Relaxed structures from a DFT study of Sb on W's site in WO3 (P21/c)

They can include metastable forms and reference structures, such as a clean host or a free molecule. Learned potentials proposed many of the starting structures, and made any amorphous part.

A periodic cell (48 O and 16 W atoms), relaxed in HSE06 with forces of up to 0.26 eV/Å left:
64
Lattice="0 -10.3897 0 10.5708 0 0.0118 5.0934 -5.1948 7.7434" pbc="T T T"
O 3.977 -6.791 0.039
O 9.206 -6.734 0.049
O 9.26 -1.605 0.052
O 3.919 -1.538 0.052
O 5.075 -10.233 1.722
O 10.343 -10.228 1.715
W 6.547 -9.208 1.665
W 1.136 -9.073 1.674
O 5.052 -5.042 1.713
O 10.358 -5.034 1.726
W 1.262 -4.011 1.659
W 6.419 -3.879 1.683
O 2.442 -10.497 1.783
O 7.777 -10.542 1.762
O 2.48 -5.354 1.754
O 7.726 -5.294 1.779
O 2.74 -7.959 2.144
O 5.446 -7.632 2.106
O 10.686 -7.581 2.105
O 5.398 -2.391 2.115
O 10.734 -2.428 2.114
W 9.216 -11.819 2.212
W 3.79 -11.694 2.199
O 8.022 -7.944 2.163
W 3.932 -6.624 2.201
W 9.078 -6.497 2.202
O 2.737 -2.756 2.162
O 8.024 -2.762 2.172
O 6.504 -9.388 3.828
O 11.722 -9.33 3.837
O 6.437 -4.151 3.841
O 11.786 -4.194 3.836
O 9.218 -11.471 3.921
O 3.85 -11.402 3.916
O 3.924 -6.29 3.912
O 9.139 -6.212 3.917
W 11.691 -8.982 5.547
W 6.407 -3.79 5.546
O 4.901 -13.177 5.617
O 7.604 -12.832 5.597
O 12.889 -12.835 5.598
W 6.599 -9.136 5.55
O 10.182 -7.987 5.63
O 7.605 -7.639 5.591
O 12.887 -7.636 5.608
W 11.883 -3.943 5.557
O 10.234 -13.241 5.664
O 4.95 -8.041 5.654
O 7.941 -10.29 5.948
O 5.298 -10.581 6.014
O 10.6 -10.585 6.027
O 13.169 -10.231 6.009
O 5.308 -5.389 6.03
O 10.585 -5.395 6.019
O 13.227 -5.097 5.954
O 7.891 -5.04 6.009
W 9.241 -11.772 6.062
W 14.369 -11.58 6.088
W 14.525 -6.577 6.076
W 9.081 -6.388 6.088
O 11.73 -14.079 7.697
O 6.372 -14.01 7.698
O 6.444 -8.88 7.693
O 11.652 -8.804 7.714

A periodic cell (48 O and 16 W atoms), relaxed in DD-RSH-CAM with forces of up to 0.26 eV/Å left:
64
Lattice="0 -10.3897 0 10.5708 0 0.0118 5.0934 -5.1948 7.7434" pbc="T T T"
O 4.032 -6.712 0.037
O 9.194 -6.665 0.041
O 3.901 -1.461 0.04
O 9.315 -1.519 0.046
W 6.56 -9.226 1.672
W 11.672 -9.031 1.692
W 1.272 -4.029 1.666
W 6.389 -3.828 1.683
O 7.804 -10.509 1.781
O 2.46 -10.438 1.821
O 5.109 -10.269 1.77
O 10.373 -10.261 1.821
O 2.518 -5.306 1.782
O 7.741 -5.257 1.815
O 5.097 -5.072 1.811
O 10.389 -5.069 1.773
O 2.693 -7.904 2.043
O 5.33 -2.42 2.044
O 7.976 -7.904 2.117
O 5.396 -7.679 2.105
O 10.627 -7.607 2.06
O 2.677 -2.696 2.11
O 7.976 -2.72 2.055
O 10.675 -2.48 2.109
W 9.223 -11.824 2.203
W 3.741 -11.648 2.19
W 3.943 -6.629 2.2
W 9.026 -6.456 2.198
O 6.511 -9.35 3.846
O 11.744 -9.215 3.845
O 11.794 -4.155 3.849
O 6.46 -4.032 3.842
O 9.152 -11.562 3.909
O 3.833 -11.447 3.9
O 3.872 -6.369 3.907
O 9.117 -6.251 3.908
W 6.397 -3.764 5.547
O 4.939 -13.114 5.644
O 12.929 -12.886 5.641
W 6.596 -9.141 5.557
W 11.684 -8.959 5.552
O 7.642 -7.692 5.636
W 11.88 -3.946 5.559
O 10.28 -13.182 5.69
O 7.638 -12.875 5.697
O 4.992 -7.988 5.689
O 10.22 -7.92 5.656
O 12.92 -7.679 5.706
O 10.534 -10.529 5.936
O 7.882 -10.34 5.936
O 5.244 -5.331 5.937
O 13.162 -5.146 5.939
O 5.229 -10.524 5.979
O 13.107 -10.279 5.963
O 10.513 -5.327 5.986
O 7.818 -5.088 5.961
W 9.241 -11.76 6.063
W 14.347 -11.564 6.082
W 14.527 -6.565 6.072
W 9.061 -6.369 6.08
O 6.302 -14.08 7.706
O 11.71 -14.124 7.715
O 6.426 -8.932 7.707
O 11.596 -8.885 7.708

A periodic cell (48 O, 1 Sb and 15 W atoms, charge +3, net moment 2 μB), relaxed in HSE06 with forces of up to 0.61 eV/Å left:
64
Lattice="0 -10.3897 0 10.5708 0 0.0118 5.0934 -5.1948 7.7434" pbc="T T T"
O 4.077 -1.628 0.031
O 1.297 -7.002 0.112
O 3.938 -6.881 0.123
O 9.293 -6.818 0.062
O 9.3 -1.531 0.079
O 1.064 -8.172 0.223
O 2.515 -10.595 1.382
O 7.528 -5.356 1.562
W 6.559 -9.25 1.683
W 1.244 -4.098 1.712
O 7.779 -10.607 1.778
O 5.102 -10.275 1.774
O 10.396 -10.042 1.793
O 2.487 -5.36 1.789
O 10.393 -5.331 1.84
O 5.041 -4.998 1.766
W 6.54 -3.659 1.759
O 8.177 -8.026 2.082
O 5.454 -7.657 2.146
W 8.838 -6.366 2.145
O 2.685 -2.78 2.096
O 8.026 -2.751 2.133
O 10.658 -2.483 2.116
W 3.789 -11.761 2.167
W 9.367 -11.616 2.212
W 4.098 -6.467 2.23
Sb 1.509 -9.34 2.295
O 5.372 -2.393 2.308
O 2.599 -7.848 2.398
O 6.545 -4.294 3.728
O 3.609 -11.318 3.829
O 6.565 -9.359 3.83
O 11.759 -4.182 3.834
O 9.266 -11.433 3.925
O 8.861 -6.156 3.874
O 4.032 -6.203 3.953
O 11.78 -9.706 4.11
W 6.415 -3.821 5.394
O 4.994 -13.137 5.464
O 10.254 -7.904 5.496
O 7.669 -12.961 5.586
O 12.946 -12.904 5.613
W 6.56 -9.191 5.557
O 12.948 -7.707 5.644
W 11.844 -3.982 5.562
O 10.307 -13.143 5.69
O 5.017 -7.947 5.673
O 7.649 -7.734 5.706
W 11.673 -8.916 5.79
O 5.173 -10.548 5.892
O 10.47 -5.328 5.935
O 13.153 -5.175 5.943
O 7.826 -10.419 5.986
W 14.275 -11.601 6.11
W 14.574 -6.514 6.104
W 8.998 -6.382 6.099
O 5.288 -5.241 6.145
W 9.24 -11.765 6.159
O 10.478 -10.485 6.249
O 7.772 -5.076 6.185
O 13.086 -10.292 6.269
O 11.715 -14.135 7.717
O 6.314 -9.018 7.744
O 11.566 -8.615 7.75

A periodic cell (48 O, 1 Sb and 15 W atoms, charge +3), relaxed in DD-RSH-CAM with forces of up to 0.44 eV/Å left:
64
Lattice="0 -10.3897 0 10.5708 0 0.0118 5.0934 -5.1948 7.7434" pbc="T T T"
O 9.291 -1.506 0.021
O 4.002 -6.771 0.07
O 9.321 -6.653 0.054
O 1.321 -6.659 1.015
O 2.397 -10.689 1.566
W 6.504 -9.243 1.646
O 10.307 -10.122 1.748
W 11.654 -3.875 1.694
W 6.416 -3.836 1.701
O 7.724 -10.594 1.794
O 5.051 -10.238 1.795
O 2.107 -5.798 1.77
O 7.601 -5.393 1.804
O 4.987 -4.999 1.751
O 10.229 -4.94 1.829
O 11.079 -7.406 1.854
O 8.125 -8.012 1.974
O 2.815 -2.938 2.005
O 8.06 -2.769 2.034
O 5.425 -2.383 2.045
O 10.766 -2.354 1.994
W 3.763 -11.803 2.119
O 2.95 -8.178 2.129
O 5.545 -7.606 2.091
W 8.969 -6.464 2.11
W 9.164 -11.693 2.166
Sb 11.91 -9.244 2.17
W 4.041 -6.673 2.16
O 6.479 -4.1 3.726
O 3.735 -11.541 3.813
O 6.562 -9.304 3.805
O 9.121 -6.376 3.83
O 3.946 -6.324 3.844
O 11.839 -4.101 3.78
O 9.212 -11.557 3.872
O 11.777 -9.482 3.996
W 6.442 -3.821 5.418
W 6.618 -9.173 5.521
W 11.898 -3.964 5.513
O 10.306 -7.921 5.64
O 5.036 -13.153 5.687
O 10.326 -13.158 5.674
O 7.666 -12.973 5.72
O 12.993 -12.941 5.677
W 11.73 -8.95 5.738
O 5.056 -7.937 5.681
O 7.704 -7.746 5.67
O 12.983 -7.723 5.672
O 5.214 -10.528 5.841
O 7.863 -10.418 5.886
O 10.492 -5.316 5.856
O 13.16 -5.194 5.855
O 13.126 -10.338 6.05
W 9.065 -6.383 6.038
O 5.292 -5.267 6.036
O 7.786 -5.114 6.012
W 9.268 -11.77 6.092
W 14.369 -11.598 6.082
O 10.513 -10.522 6.068
W 4.013 -6.532 6.058
O 11.677 -14.215 7.688
O 6.392 -9.038 7.719
O 11.666 -8.872 7.71
O 9.131 -6.696 7.732

A periodic cell (48 O, 1 Sb and 15 W atoms, charge +2, atomic moments summing to 0.9 μB), relaxed in r2SCAN with forces of up to 0.34 eV/Å left:
64
Lattice="0 -10.3897 0 10.5708 0 0.0118 5.0934 -5.1948 7.7434" pbc="T T T"
O 9.21 -6.841 0.033
O 9.251 -1.623 0.044
O 3.932 -6.853 0.091
O 0.769 -7.824 0.748
O 2.456 -10.67 1.359
O 5.053 -10.19 1.643
W 6.592 -9.229 1.634
O 7.585 -5.361 1.6
O 10.324 -5.045 1.618
W 1.287 -4.042 1.639
O 7.742 -10.618 1.735
O 10.31 -10.182 1.706
O 2.452 -5.436 1.75
O 5.031 -4.938 1.677
W 6.439 -3.757 1.675
O 10.811 -7.567 1.996
W 3.837 -11.716 2.146
O 5.519 -7.57 2.098
W 8.95 -6.385 2.098
O 8.082 -2.825 2.127
O 10.785 -2.443 2.134
W 9.298 -11.778 2.212
Sb 11.961 -9.336 2.153
O 8.11 -7.986 2.168
W 4.011 -6.588 2.212
O 2.819 -2.814 2.168
O 5.481 -2.303 2.225
O 2.852 -8.063 2.364
O 6.512 -4.279 3.724
O 3.746 -11.265 3.831
O 6.481 -9.41 3.786
O 9.118 -6.112 3.827
O 11.754 -4.241 3.8
O 9.232 -11.482 3.937
O 4.046 -6.166 3.917
O 11.808 -9.712 4.01
W 6.43 -3.849 5.411
O 4.941 -13.209 5.534
O 12.913 -12.824 5.489
W 6.537 -9.082 5.505
O 10.24 -7.981 5.46
O 7.649 -7.651 5.5
O 12.932 -7.64 5.513
W 11.81 -3.881 5.516
O 10.243 -13.211 5.639
O 4.984 -7.977 5.616
O 7.588 -12.903 5.654
W 11.74 -8.944 5.696
O 5.287 -10.59 5.995
O 7.911 -10.32 5.953
O 10.604 -5.393 6.01
O 13.245 -5.087 5.954
W 9.201 -11.691 6.12
W 14.364 -11.601 6.073
W 9.102 -6.401 6.051
W 14.526 -6.449 6.092
O 7.887 -5.05 6.104
O 10.58 -10.556 6.202
O 13.19 -10.23 6.178
O 5.375 -5.301 6.213
O 11.795 -14.044 7.666
O 6.494 -8.856 7.677
O 11.629 -8.618 7.669
O 9.142 -6.891 7.732
